Computed values

Within r²SCAN, a (311) slab of L12 AgPt3 (4.8-Å-thick slab) is found to have a ⟨d_NN⟩ of 2.596 angstrom, an extent of the slab's atomic coordinates along the surface normal of 3.320 angstrom and a smallest interatomic separation of 2.532 angstrom. Within HSE06, F substituting for N (site 2 of 2) in orthorhombic MgSiN2 in Pna21 (1 in 16) is found to have a cell length a of 5.250 angstrom, a lattice parameter b of 6.472 angstrom, a unit-cell parameter c of 5.045 angstrom, an average of the 2 shortest interatomic distances from the doping site of 1.874 angstrom and a relative variation of the volume per atom of 1.303 %. A (010) slab of ordered InAs0.4Sb0.6 in Cm, No. 8 (9.0-Å-thick slab) was studied in PBEsol, where its IP equals 4.7 eV. A sheet of SnI2 in C2/m (2 layers) was studied in r²SCAN, where its IP equals 6.0 eV. In experiments on SnI2 (C2/m), the ionisation energy is 5.64 eV (film, UPS). Within r²SCAN, Pd3Ta in P21/m, No. 11 is found to have a cell length a of 4.863 angstrom, a lattice parameter b of 5.495 angstrom, a unit-cell parameter c of 9.261 angstrom, a ρ of 13.66 g/cm³, a ⟨d_NN⟩ of 2.733 angstrom and a conventional unit cell angle β of 100.6 °. Bi2OS2 in C2/m, No. 12 was studied in HSE06+D3, where its V/N equals 23 Å^3/atom. Al3As5Ga6Sb3Te in P3, No. 143 (pair in the far arrangement) was studied in r²SCAN, where its shortest Te–Te distance equals 7.819 angstrom. Within LDA, the Ir_Si defect in elemental silicon-III (1/64 substitution) (remark: doubtful: it includes the strain energy of another functional's geometry) is found to have a substitution energy E_sub of -0.5 eV. Within r²SCAN, the V_Se^0 defect (site 2 of 2) in As2SSe3Sn6 in P-1, No. 2 (36-atom simulation cell) is found to have a N(E) within ~0.4 eV of E_F of 0.302 states/eV per atom. The (10-10) surface of La3CSb in P63/mmc (18.1 Å film) was studied in HISS, where its E_vac − E_F equals 3.0 eV. A (110) slab of β-lead(IV) oxide (3.5-Å-thick slab) was studied in HSE06, where its calculated E_gap equals 0.0 eV. Experimentally, bulk PbO2 (β, P42/mnm) has an optical gap of 1.7 eV. Within LDA, the (11-20) surface of CsICl6 in R-3m (10.0 Å film) is found to have an IP of 7.4 eV. Within r²SCAN, the (010) surface of Ir2Rh3 in P21/m (7.6 Å film) is found to have a N(E) within ~0.2 eV of E_F of 1.664 states/eV per atom. Within r²SCAN, a (010) slab of AsGa4InSb4 in Cm, No. 8 (6.5-Å-thick slab) is found to have an IP of 4.9 eV. Within vdW-DF2, a neutral Fe interstitial in Na2FeSe2 in Ibam (30-atom cell, from the pure elements) (remark: not the ground state; doubtful: it includes the strain energy of another functional's geometry) is found to have an energy of formation of 2.4 eV. A Re dopant on a Sn site in NiAs-type AuSn (substituted fraction x = 1/16) was studied in PBEsol (remark: doubtful), where its net magnetic moment of the simulation cell (spin only) equals 1.929 Bohr magnetons. Within optPBE-vdW, a (10-10) slab of Al3Au2CuHf3 in P-62m, No. 189 (5.8-Å-thick slab) is found to have an E_vac − E_F of 4.1 eV. The O_i^0 defect in IrKLi6O6 in R-3m, No. 166 (28-atom simulation cell) was studied in LDA, where its N(E) within ~0.4 eV of E_F equals 0.329 states/eV per atom, its spin polarization near the Fermi level equals -46.50 %, its net magnetic moment of the simulation cell (spin only) equals 3.98 Bohr magnetons and its largest atomic spin magnetic moment equals 1.170 Bohr magnetons. Within SG4, the Zn_Cd defect in a sheet of cadmium(II) bromide (CdBr2) (1/12 substitution) is found to have a CBM depth below vacuum of 3.6 eV. Within HSE06, the (010) surface of Sc2Fe2CSn2 in C2/m (6.7 Å film) is found to have a magnetization M of 0.7 Bohr magnetons per atom. The V_Ba^0 defect in Al2BaPt in Cmcm, No. 63 (32-atom simulation cell) was studied in HSE06, where its N(E) within ~0.4 eV of E_F equals 0.418 states/eV per atom. A nanosheet of I2O2Sr2Zn in I4/mmm, No. 139 (1L nanosheet) was studied in rVV10, where its cleavage energy equals 0.3 J/m2. Within r²SCAN, a (110) slab of Cu2TaZn3 in P4/mmm, No. 123 (4.0-Å-thick slab) (remark: doubtful) is found to have a N(E) within ~0.2 eV of E_F of 0.432 states/eV per atom. BaGaGePbPt in Aem2, No. 39 was studied in r²SCAN, where its θ_D^el equals 213.7 K.